Calculated properties

1. double perovskite La2CrFeO6 [R-3], -2% uniaxial strain along [0001]: AM05 (remark: not the ground state) density of electronic states g(E) within roughly 0.2 eV on either side of the Fermi level 0.662 states/eV per atom, spin polarisation of the electronic states near the Fermi level 14.09 %, largest local spin magnetic moment μ$_{spin}$ 3.803 μB
2. face-centered cubic Rh, pressurized to 6 GPa: DFT (PBEsol) density of electronic states g(E) within roughly 0.2 eV on either side of the Fermi level 1.228 states/eV per atom, avg. Fermi velocity v$_F$ 6.368 10⁵ m/s
3. NaCl-type LiBr: PW91 average volume per atom 21.2 Å3/atom [observed: volume 20.81 Å³/atom (diffraction)]
4. Co$_4$Ag$_5$Sn$_3$ [No. 156]: DFT (PBEsol) average volume per atom 15.6 Å3/atom
5. HfSnO$_4$ [No. 88]: DFT (PBEsol) ρ 8.940 g cm⁻³, mean NN distance 2.011 Å, unit-cell parameter a 5.059 Å, c 10.48 Å, smallest separation between any tin atom and another atom 1.991 Å
6. FeSi-type CoSi: PET-OMat-S (machine-learned potential) shear modulus (VRH average) 116.1 GPa, Hill Young's modulus E$_H$ 295.8 GPa, C$_{11}$ 361.7 GPa, C$_{12}$ 146.0 GPa, C$_{44}$ 122.0 GPa, Voigt-Reuss-Hill Poisson ratio ν$_{VRH}$ 0.274 [observed: C11 345.3 GPa (single crystal, 300 K), C12 133.2 GPa (single crystal, 6.5 K, sound velocities), C44 115.9 GPa (single crystal, 300 K)]
7. YAlGa$_2$N$_4$ [No. 6]: r2SCAN+D3(BJ) orientationally averaged electronic relative permittivity ε$_r$,∞ 5.689
8. SrPbTi$_2$O$_6$ [No. 123], pressurized to 6 GPa: r2SCAN meta-GGA unit-cell parameter a 3.882 Å, c 7.770 Å, ρ 6.901 g cm⁻³, mean NN distance 2.097 Å, minimum distance from O to its nearest neighbors 1.929 Å, longest O–X distance (X = first-shell neighbor) 1.956 Å
9. Cs$_2$Sn$_2$Cl$_3$I$_3$ [No. 47]: DFT (PBE) average volume per atom 43.1 Å3/atom
10. GdInN2 [R-3m], +1% biaxial strain in the (0001) plane: WC largest local spin magnetic moment μ$_{spin}$ 6.900 μB
11. W$_2$MoO$_9$ [No. 65]: WC (remark: doubtful: the gap is so narrow that the bands may be inverted) m$_h$* (harmonic average over directions) 1.893 m_e
12. LuSbO$_4$ [No. 18]: SevenNet-0+D3(BJ) (machine-learned potential) lowest zone-center optical phonon frequency (negative if imaginary) 95.70 cm-1
13. YW$_6$P$_4$Cl$_4$ [No. 2], -2.4% [010] uniaxial strain: DFT (PBE) unit-cell parameter a 6.579 Å, lattice constant b 6.408 Å, c 6.607 Å, ρ 8.719 g cm⁻³, mean NN distance 2.476 Å, minimum distance from W to its nearest neighbors 2.430 Å
14. In$_2$TeSe [No. 186]: PET-OMAD-S+D3(BJ) (machine-learned potential) lowest zone-center optical phonon frequency (negative if imaginary) 19.96 cm-1
15. Pd$_4$Se [No. 114], +1% [001] uniaxial strain: r2SCAN meta-GGA unit-cell parameter a 5.257 Å, c 5.753 Å, ρ 10.54 g cm⁻³, mean NN distance 2.467 Å, minimum distance from Pd to its nearest neighbors 2.467 Å, longest Pd–X distance (X = first-shell neighbor) 3.122 Å [observed: unstrained Pd4Se (P-421c): a = 5.23, c = 5.646 Å, density 10.74 g/cm³ (pycnometry)]
16. MgSnS2 [P4mm]: PW91 m$_h$* (harmonic average over directions) 0.738 m_e